At the MACE-MPA-0 (machine-learned potential) level, cubic SrPbO3 in Pm-3m shows a speed of sound (longitudinal, polycrystalline) of 5.100 km/s, a vt (polycrystal) of 2.820 km/s and a θD from the mean sound velocity of 373.1 K. At the DFT-PBEsol level, D019 MoCo3 ((0001)-plane biaxial strain: +1%, cell clamped out of plane) shows an average nearest-neighbor distance of 2.481 angstrom, a distance from molybdenum to the closest atom in its first coordination shell of 2.519 angstrom and a distance from Mo to its farthest first-shell neighbor of 2.545 angstrom. According to Stillinger-Weber (force field), rhombohedral Zn2Hg2STe3 in R3m has a bulk modulus K of 51 GPa. According to PET-OMat-S (machine-learned potential), mu-Ta6Ni7 has a single-crystal elastic constant C44 of 75.34 GPa, a VRH Poisson's ratio of 0.324, a speed of sound (longitudinal, polycrystalline) of 4.768 km/s, a vt (polycrystal) of 2.432 km/s and a θD from the mean sound velocity of 337.8 K. At the MACE-MPA-0+D3(BJ) (machine-learned potential) level, monoclinic YP5 in P21/m (+2% uniaxial strain parallel to [100]) shows a mean atomic volume of 20 A^3/atom. At the DFT-PBEsol level, BaCa3Rh6Cu2 in R3m (-1.2% uniaxial strain along [0001]) shows a mean atomic volume of 17 A^3/atom. At the SevenNet-l3i5 (machine-learned potential) level, cubic PuAl3 in Pm-3m (remark: not the ground state) shows a formation enthalpy of -0.1 eV atom⁻¹. When PuAl3 (9-layer polytype, R-3m) is measured, the formation enthalpy is -180.7 kJ/mol (solution calorimetry). At the MACE-MPA-0 (machine-learned potential) level, SrCu2SiS4 in I-42m (remark: doubtful: it relaxed to a cell whose proportions differ from the given one's by over 8%) shows a bulk modulus K of 54 GPa. At the HSEsol level, monoclinic MnAu8Cu2 in C2/m (biaxially strained by +0.75% in the (100) plane) shows a calculated bandgap energy of 0.0 eV. At the DFT-r2SCAN level, calcite-type FeBO3 (+1% uniaxial strain parallel to [0001]) (remark: doubtful) shows an average electron effective mass of 3.68 m0. According to RPA@r2SCAN, CrB3 in R-3m has a formation enthalpy of -0.2 eV atom⁻¹. At the DFT-PBEsol level, hexagonal Ti4InSiC2 in P-6m2 shows a DOS near EF (about ±0.2 eV) of 0.396 states/eV per atom, a Hill shear modulus of 115.0 GPa, a Young's modulus (Voigt–Reuss–Hill average) of 276.9 GPa, a single-crystal elastic constant C11 of 309.6 GPa, a single-crystal elastic constant C12 of 77.86 GPa and a single-crystal elastic constant C13 of 82.53 GPa. According to DFT-HSE06, orthorhombic Cd3Pb2Se5 in Imm2 (in the Cd3Hg2Se5 lattice) has a calculated minimum vertical band gap of 1.831 eV. According to MACE-MPA-0 (machine-learned potential), orthorhombic CuO in Cmce (+0.5% uniaxial strain parallel to [100]) (remark: doubtful: it relaxed to a cell whose proportions differ from the given one's by over 8%) has a mean atomic volume of 11 A^3/atom. Experiment gives unstrained CuO (C2/c) a volume of 10.13 Å³/atom (diffraction). According to HSE12s, hexagonal TiPdGe in P-62m (+2.4% uniaxial strain parallel to [0001]) has a calculated bandgap energy of 0.0 eV. According to DFT-PBEsol, tetragonal HfTi4MoSi4 in P4/m has a calculated bandgap energy of 0.0 eV.